DFT results

Crystal	Space group	System	Theory	Remark	Result	measured
niobium silicide (NbSi)	P2₁3	(001)-oriented surface, d_slab = 5.0 Å	PBEsol+DMFT	-	largest paramagnetic-state d-shell local moment at long times 0.158 μB; largest instantaneous d-electron local moment 1.745 μB; quasiparticle mass renormalisation 1.099	-
Cd6ZnS2Se5	R3m	-	DFT (r2SCAN)	-	a-axis lattice constant 4.230 Å; unit-cell edge length c 72.98 Å	-
MgScGa intermetallic	P31m	Cd on the Ga site (next to 6 Mg and 3 Sc), 1 out of 9	DFT (LDA)	-	D(E) averaged from about 0.4 eV below to about 0.4 eV above E_F 0.411 states/eV per atom	-
pyrite-type zinc peroxide	-	-	MACE-MPA-0 (machine-learned potential)	-	V/N 10 Å³ per atom	-
Cd₆SSe₃Te₂	Cm	neutral F interstitial defect, 24-atom supercell	DFT (PBEsol)	-	theoretical widest gap in the density of states around E_F 0.689 eV; theoretical energy separation between the highest filled and lowest empty states 0.000 eV	-
Pd₄AuCu intermetallic	-	(110)-oriented film, thickness ≈ 12 Å	hybrid DFT (HSE06)	-	D(E) averaged from about 0.2 eV below to about 0.2 eV above E_F 0.566 states/eV per atom	-
Zr2Nb3Fe	R-3m	Mo substituting for Fe, 1 in 4	r²SCAN+rVV10	-	substitution energy E_sub -0.4 eV	-
scandium gallium aluminum nitride (Sc₂GaAl₃N₆)	P4mm	Pb on the Al site (site 3 of 3), 1 out of 12	DFT (r2SCAN)	-	a-axis lattice constant 3.047 Å; unit-cell edge length c 12.84 Å; average nearest-neighbor distance at the 6-coordinate dopant site 2.313 Å; ΔV/V (per-atom volumes) 3.200 %	-
GaB₄As₅	Imm2	-	LAK	doubtful: it includes the strain energy of another functional's geometry	enthalpy of formation 0.0 eV/atom	-
UHg₂ intermetallic	P6/mmm	-	optB86b-vdW+SOC	-	D(E) averaged from about 0.2 eV below to about 0.2 eV above E_F 1.538 states/eV per atom; max. atomic spin moment m_s 2.736 μB; largest absolute orbital contribution to an atom's magnetic moment 1.937 μB	-
W2Mo13	P-1	-	DFT (PBEsol)	-	incompressibility 286 GPa	-
4H-Ag	P63/mmc	(10-11) surface, 4.2 Å film	hybrid DFT (HSE06)	doubtful: it includes the strain energy of another functional's geometry	specific surface energy 0.8 J m-2	Ag (Fm-3m): mean surface energy 1.14 J/m²
CdHgMg₄S₄Se₂	Pm	-	DFT (PBEsol)	-	m_h* (harmonic average over directions) 0.340 m_e; isotropic shear modulus μ (Hill approximation) 15.90 GPa; VRH-averaged elastic modulus E 43.47 GPa; maximum phonon frequency at Γ (simulation cell) 339.2 cm⁻¹; mixing enthalpy with respect to R3m HgMg₂S₂Se and R3m CdMg₂S₂Se 0.111 meV/atom; VRH Poisson's ratio 0.367	-
rubidium potassium niobium oxide (RbK₂NbO₄)	I4̄2m	(100)-oriented surface, d_slab = 14.8 Å	SevenNet-l3i5 (machine-learned potential)	-	specific surface energy 0.4 J m-2	-
Cs2Li3Br5	C2/m	(010) surface, 4.3 Å film	SOGGA	-	VBM depth below vacuum 6.4 eV	-
Ti₂W₅ intermetallic	R3̄m	Ta on the W site (next to 6 Ti and 8 W), 20% Ta substitution	DFT (LDA)	-	D(E) averaged from about 0.4 eV below to about 0.4 eV above E_F 0.958 states/eV per atom	-
Cu₂SiSe₃(010) surface	Cc	d_slab = 5.8 Å	PET-OMat-S (machine-learned potential)	-	specific surface energy 0.2 J m-2	-
Ti₈Ir₂Ga intermetallic	C2/m	(110)-oriented surface, d_slab = 4.1 Å	DFT (r2SCAN)	-	specific surface energy 2.1 J m-2	-
InSb-IV	Cmcm	Nb substituting for In (site 1 of 2), 1 in 12	SG4	doubtful: it includes the strain energy of another functional's geometry	substitution energy E_sub 1.1 eV	-
cobalt niobium germanide (CoNbGe₂)	P4/nmm	(100)-oriented surface, d_slab = 12.9 Å	hybrid DFT (HSE06)	-	work function 4.4 eV	-
barium copper gallium sulfide (BaCu₂GaS₄)	I4̄2m	(100)-oriented surface, d_slab = 12.7 Å	DFT (PBEsol)	-	theoretical energy gap 0.0 eV	-
Föppl-structure lithium peroxide	-	Sc on the Li site (site 1 of 2), 1 out of 16	hybrid DFT (HSE06)	-	theoretical widest gap in the density of states around E_F 2.333 eV; theoretical energy separation between the highest filled and lowest empty states 2.333 eV; net spin magnetization integrated over the cell 2 μB; max. atomic spin moment m_s 0.619 μB	undoped LiO (P63/mmc): optical gap 3.0 eV (powder, 295 K, UV/Vis diffuse reflectance)
okayamalite (Ca₂B₂SiO₇)	-	-	hybrid DFT (HSE06)	-	a-axis lattice constant 7.096 Å; unit-cell edge length c 4.817 Å; theoretical density 3.311 g cm⁻³; average nearest-neighbor distance 1.632 Å; smallest interatomic separation 1.382 Å	a = 7.125, c = 4.818 Å (diffraction)
Ta₆Fe₇ intermetallic	R3̄m	(101̄1)-oriented surface, d_slab = 4.1 Å	DFT (r2SCAN)	-	work function 4.1 eV	-